First-principles data

Compound  Space group  System  Functional  Result  measured
Heusler LiAg2Sn  Fm-3m  -  PBE  cell parameter a 6.684 Å  a = 6.592 Å (X-ray diffraction)
ZrTaN2  P-6m2  Hf substituting for Zr, 1 in 9  PBEsol  cell parameter a 3.036 Å; lattice parameter c 5.525 Å; mean dopant-site bond length (CN = 6) 2.254 Å; relative change in volume per atom -0.205 %  -
PtCuNi  F-43m  -  PBEsol  cell parameter a 5.543 Å  -
B2 CaHg  -  -  r2SCAN  cell parameter a 3.759 Å  a = 3.758 Å (CsCl type)